Computed values

bcc iron; GGA-PBEsol; mean atomic volume 10.8 Å³/atom [observed: volume = 11.78 Å³/atom (298 K, diffraction)]
hexagonal Pt₆MoNb in P6̄m2, uniaxial strain ∥ [0001]: -2%; r²SCAN; DOS within ~0.2 eV of EF 0.574 states/eV per atom; strain energy per atom 6.922 meV atom⁻¹; applied uniaxial stress (σ > 0 for tension) -6.989 GPa
rutile tungsten dioxide; DFT-LDA; DOS within ~0.2 eV of EF 0.268 states/eV per atom
rhombohedral ZnMgSi₂O₆ in R3; SevenNet-l3i5 (machine-learned potential); lowest zone-center optical phonon frequency (negative if imaginary) 152.2 cm⁻¹
tetragonal Ga₂Co₆Mn₃Si in I4/mmm; PW91; calculated E_gap 0.00 eV
tetragonal Zr₂HfSr₃O₉ in P4/mmm, uniaxial strain ∥ [001]: +2%; HSE06@PBE; calculated direct gap Eg,dir 5.578 eV
orthorhombic Cu₃Ni in Cmme; vdW-DF; DOS within ~0.2 eV of EF 0.694 states/eV per atom; spin polarization ratio near the Fermi energy -41.97 %; maximum spin magnetic moment on a single atom 0.374 μ_B
tetragonal PtTaMn₆N₂ in P4/mmm; GGA-PBE (remark: doubtful); ΔEf -0.29 eV per atom
orthorhombic Ni₂PtFe in Pmm2; GGA-PBE; mean atomic volume 12.5 Å³/atom
tetragonal Ru₂SrBaO₆ in P4/mmm; optB86b-vdW; calculated E_gap 0.00 eV
zinc-blende HgSe in F-43m; r²SCAN (remark: without LO-TO splitting); highest-frequency Γ mode without LO–TO splitting 116 cm⁻¹ [observed: highest zone-centre phonon = 132 cm⁻¹ (far-infrared reflectivity)]
tetragonal Ti₂CaBaO₆ in P4mm; rigid-ion Morse (force field) (remark: doubtful: it relaxed to a cell whose proportions differ from the given one's by over 8%); C44 119.4 GPa; νH 0.280; longitudinal wave velocity of the polycrystalline aggregate 7.499 km/s; isotropic aggregate VS 4.144 km/s; Debye temperature (elastic) 598.5 K
V3Pt in Pm-3n; GGA-PBE; mean atomic volume 13.9 Å³/atom [observed: volume = 13.89 Å³/atom (diffraction)]
orthorhombic TiZrSn₂O₆ in Pmm2, uniaxially strained by +3% along [001], zero transverse strain; GGA-PBE; average nearest-neighbour interatomic distance 2.005 angstrom; shortest center-to-vertex distance in the Ti coordination polyhedron 1.711 angstrom; longest Ti bond length in the first coordination shell 1.711 angstrom
monoclinic Sn₅CdS₆ in Pm, -1.5% biaxial strain parallel to (010); rVV10; conduction-band effective mass 0.39 mₑ
tetragonal Ti₂Ge₂TeO in P4mm; MACE-MPA-0 (machine-learned potential); mean atomic volume 16.6 Å³/atom